{"formula": "OsSbTe", "sg": "P21/c", "xc": "HSE06 hybrid DFT", "calculated band gap [eV]": 1.6}
{"formula": "Tl2AgGaF6", "sg": "R-3", "xc": "HSE06 hybrid DFT", "calculated band gap [eV]": 4.8}
{"formula": "CsAlI4", "sg": "Pnma", "xc": "HSEsol", "calculated band gap [eV]": 4.2}
{"formula": "Li2CaSiSe4", "sg": "I-4", "xc": "HSE06 hybrid DFT", "calculated band gap [eV]": 3.6}
{"formula": "double perovskite NaBa2ReO6", "xc": "DFT (PBE)", "calculated band gap [eV]": 2.0}
{"formula": "Na3Li5Fe4O12", "sg": "C2", "xc": "r2SCAN+U", "calculated band gap [eV]": 0.8}
{"formula": "ScSbO4", "sg": "I-4m2", "xc": "HSE06 hybrid DFT", "calculated band gap [eV]": 4.6}
{"formula": "KZn2(BO3)Cl2", "sg": "R32", "xc": "HSE06 hybrid DFT", "calculated band gap [eV]": 5.6, "measured": "optical gap 6.42 eV (UV absorption edge)"}